Computed values

Q: What does DFT (PBEsol) give for In4Ga3P3As4 in R3m (-3% uniaxial strain along [0001])?
A: The lowest zone-center optical phonon frequency (negative if imaginary) is 28.68 1/cm.

Q: What does DFT (PBEsol) give for Y4AsBi2Sb in Cmmm?
A: The E_f is -1.14 eV per atom.

Task: estimate the SevenNet-0 (machine-learned potential) result for MnGa2S4 in I-4 (+1.5% biaxial strain in the (001) plane).
Answer: mean atomic volume 22.8 Å3/atom
Experiment gives unstrained MnGa2S4 (C2/c) a volume of 20.77 Å³/atom (diffraction).

Q: What does DFT (r2SCAN) give for Mg2ScAl3O8 in Cm?
A: The electron effective mass m* is 1.32 m0.

Q: What does DFT (LDA) give for Sm2ZnAl in P4/mmm (on the lattice of Sm2ZnIn)?
A: The magnetic moment is 2.99 μ_B/atom.

Task: estimate the AK13 result for Sn3SSe5 in R3.
Answer: computed minimum direct energy gap 1.598 eV
Experimentally, Sn3SSe5 (alloy, P-3m1) has an optical gap of 1.41 eV (300 K, piezoreflectance).

Task: estimate the PET-OMAD-S (machine-learned potential) result for InGaV2O8 in C2/m.
Answer: mean atomic volume 12.5 Å3/atom

Q: What does DFT (r2SCAN) give for M'-LuTaO4 in P2/c (+2.4% biaxial strain in the (100) plane, other dimensions held)?
A: The mean nearest-neighbour distance is 1.982 angstrom, the minimum first-shell distance around Ta is 1.880 angstrom and the longest center-to-vertex distance in the Ta coordination polyhedron is 2.164 angstrom.

Task: estimate the DFT (LDA) result for AgCuZnSnSe4 in I-4.
Answer: mean atomic volume 23.5 Å3/atom

Q: What does DFT (r2SCAN) give for YCuAu4 in R3m?
A: The mean atomic volume is 18.2 Å3/atom.

Task: estimate the LAK result for ScAsO4 in Cmmm.
Answer: hole effective mass (harmonic mean over directions) 1.820 m0

Task: estimate the vdW-DF result for Ruddlesden-Popper Ba2ZrO4 in I4/mmm.
Answer: computed band gap 3.11 eV

Q: What does MS1 give for Sc4GaN5 in I4/m?
A: The mean atomic volume is 11.2 Å3/atom.

Q: What does PET-OMAD-S+D3(BJ) (machine-learned potential) give for selenium in R-3 (remark: doubtful: it relaxed to a cell whose proportions differ from the given one's by over 8%)?
A: The mean atomic volume is 22.5 Å3/atom.
Experimentally, it has a volume of 27.51 Å³/atom (diffraction).

Task: estimate the evGW@r2SCAN result for InAl3P2Sb2 in Cm (+2% biaxial strain parallel to (001)).
Answer: computed band gap 1.76 eV

Q: What does AM05 give for Sc2ZnAl in P4/mmm (remark: doubtful: it includes the strain energy of another functional's geometry)?
A: The E_f is -0.42 eV per atom.

Task: estimate the DFT (r2SCAN) result for AlBN2 in Pmn21.
Answer: bulk elastic modulus 265 GPa

Q: What does PET-OMAD-S+D3(BJ) (machine-learned potential) give for W2SeSTe2 in P1?
A: The E_f is -0.40 eV per atom.

Q: What does DFT (PBEsol) give for Ti3AuN in Pm-3m (+3% biaxial strain parallel to (001), zero out-of-plane strain) (remark: without LO-TO splitting)?
A: The highest-frequency Γ mode without LO–TO splitting is 645 1/cm.

Q: What does r2SCAN+rVV10 give for Na2LiTaS4 in P-42m?
A: The mean atomic volume is 35.1 Å3/atom.

Task: estimate the DFT (r2SCAN) result for Mg2Pb2SSe3 in P3m1 (using the Mg2Cd2SSe3 cell parameters).
Answer: lowest zone-center optical phonon frequency (negative if imaginary) -39.12 1/cm

Q: What does r2SCAN+rVV10+SOC give for ZnHg4Se2Te3 in I-4m2?
A: The mean atomic volume is 30.8 Å3/atom.

Task: estimate the hybrid DFT (HSE06) result for rocksalt indium(III) phosphide in Fm-3m (uniaxially strained by -0.75% along [111]).
Answer: lowest zone-center optical phonon frequency (negative if imaginary) 153.1 1/cm

Task: estimate the DFT (r2SCAN) result for TaNO in I41md (-4.5% biaxial strain parallel to (001)).
Answer: mean atomic volume 12.8 Å3/atom
In experiments on unstrained TaNO (P21/c), the volume is 10.76 Å³/atom (diffraction).

Task: estimate the DFT (LDA) result for KNaBaSn in F-43m.
Answer: computed band gap 0.41 eV

Task: estimate the HSE12 result for silicon carbide in P-6m2 (-3% strain along [0001], no Poisson relaxation).
Answer: computed minimum direct energy gap 2.994 eV
Experiment gives unstrained SiC (cubic, F-43m) a smallest direct gap of 6.0 eV (300 K).

Q: What does DFT (PBEsol) give for BaCuAl6 in P4/mmm?
A: The electrical resistivity at 300 K is 15.5 micro-ohm cm.

Task: estimate the PET-OMAD-S (machine-learned potential) result for zincblende magnesium telluride (-1% biaxial strain parallel to (111)).
Answer: mean atomic volume 33.0 Å3/atom
Experiment gives unstrained MgTe (P63mc) a volume of 33.00 Å³/atom (diffraction).

Q: What does PBEsol+D3(BJ) give for MgZnSe2 in P-4m2 (sheared by +0.75% between the [100] and [001] axes)?
A: The computed minimum direct energy gap is 1.997 eV.

Task: estimate the DFT (r2SCAN) result for BeZn3S2Se2 in R3m.
Answer: ε_s 8.6

Q: What does PET-OMat-S (machine-learned potential) give for PdGaIn4 in P4/mmm?
A: The E_f is -0.21 eV per atom.

Q: What does DFT (LDA) give for Z-phase TaCrN in P4/nmm (+1.5% biaxial strain parallel to (001))?
A: The D(E) averaged from about 0.2 eV below to about 0.2 eV above E_F is 0.386 states/eV per atom.